{"formula": "Nb4Co2N", "sg": "Fd-3m", "xc": "DFT (r2SCAN)", "shear modulus [GPa]": 103, "Young's modulus [GPa]": 269}
{"formula": "KBO2", "sg": "R-3c", "xc": "DFT (r2SCAN)", "shear modulus [GPa]": 15, "Young's modulus [GPa]": 41}
{"formula": "Sm3Co2Ge4", "sg": "C2/m", "xc": "DFT (r2SCAN)", "shear modulus [GPa]": 56, "Young's modulus [GPa]": 139}
{"formula": "orthorhombic CaPbO3", "xc": "DFT (r2SCAN)", "shear modulus [GPa]": 58, "Young's modulus [GPa]": 151}
{"formula": "GaSiO3", "sg": "C2/c", "xc": "DFT (r2SCAN)", "shear modulus [GPa]": 62, "Young's modulus [GPa]": 161}
{"formula": "NaInSn2", "sg": "P2_12_12_1", "xc": "DFT (r2SCAN)", "shear modulus [GPa]": 20, "Young's modulus [GPa]": 51}
{"formula": "Zr4Zn2O", "sg": "C2/m", "xc": "DFT (r2SCAN)", "shear modulus [GPa]": 72, "Young's modulus [GPa]": 182}
{"formula": "C", "sg": "Fd-3m", "experiment": "shear modulus = 535.7 GPa (295 K, Voigt-Reuss-Hill average of measured elastic constants), Young's modulus = 1000 GPa (diamond, type IIa)", "xc": "r²SCAN+rVV10", "shear modulus [GPa]": 550, "Young's modulus [GPa]": 1175}
{"formula": "K3Nb(O2)4", "sg": "I-42m", "xc": "DFT (r2SCAN)", "shear modulus [GPa]": 19, "Young's modulus [GPa]": 48}
{"formula": "Bi8S3", "sg": "R-3m", "xc": "r²SCAN+D4", "shear modulus [GPa]": 17, "Young's modulus [GPa]": 45}
{"formula": "Rh7Pd6", "sg": "R-3m", "xc": "DFT (r2SCAN)", "shear modulus [GPa]": 32, "Young's modulus [GPa]": 91}
{"formula": "Fe3Pd4", "sg": "I4/mmm", "xc": "DFT (r2SCAN)", "shear modulus [GPa]": 68, "Young's modulus [GPa]": 181}
{"formula": "calcite-type TiBO3", "sg": "R-3c", "xc": "DFT (r2SCAN)", "shear modulus [GPa]": 78, "Young's modulus [GPa]": 205}
{"formula": "ScHfSn", "sg": "P4/nmm", "xc": "DFT (r2SCAN)", "shear modulus [GPa]": 39, "Young's modulus [GPa]": 102}
{"formula": "V6MoMn", "sg": "P4/mmm", "xc": "DFT (r2SCAN)", "shear modulus [GPa]": 36, "Young's modulus [GPa]": 99}
{"formula": "Cu(BrO3)2", "sg": "P2_1", "xc": "r²SCAN+U", "shear modulus [GPa]": 17, "Young's modulus [GPa]": 42}